Q: What does r²SCANh give for Ag16BiGa15Te8S24 [P1]?
A: The theoretical band gap with spin-orbit coupling is 1.90 eV, the density is 5.19 g/cm³ and the energy above competing phases is 44 meV/atom.

As measured, CrSO4·3H2O (Cc) has a volume of 9.34 Å³/atom (diffraction).
Task: estimate the r²SCAN+U result for monoclinic CrSO4·3H2O [Cc].
Answer: volume 9.3 Å³/atom